Calculations on ordered W0.25Mo0.75S1.5Se0.5 (Cm) (at 2 GPa) with r2SCAN+D3(BJ) (remark: doubtful) yield a conduction-band effective mass of 0.55 m₀.
With PBEsol, we obtain for TiTaC2 (R-3m) a basal-plane ρλ of 9.532 10⁻¹⁶ Ω m² and a (ρλ)_c of 9.084 10⁻¹⁶ Ω m².
As measured, unstrained SnO2 (rutile, P42/mnm) has a highest zone-centre phonon of 779.2 cm⁻¹ (powder, Raman). With PBEsol, we obtain for rutile SnO2 (-1% [001] uniaxial strain) (remark: without LO-TO splitting) a highest phonon wavenumber at q = 0 (without LO–TO splitting) of 736 cm^-1.
With PET-MAD-S 1.6 (machine-learned potential), we obtain for the Ir-Al compound IrAl3 (Pm-3m) a V/N of 14.2 Å³/atom.
With PBEsol, we obtain for ordered Mg0.5Zn0.5 (Pm-3m) a V/N of 16.9 Å³/atom.
With PBE, we obtain for Tl2SnCl6 (thallium tin chloride) (Fm-3m) (remark: doubtful) a hole effective mass mh* harmonically averaged over directions of 1.815 m₀.
Calculations on a sheet of TaSSe (+2% biaxial strain in its plane) with r2SCAN yield a theoretical bandgap of 0.00 eV.
With PBEsol, we obtain for a sheet of AuSb a DOS within ~0.2 eV of EF of 0.742 states/eV per atom.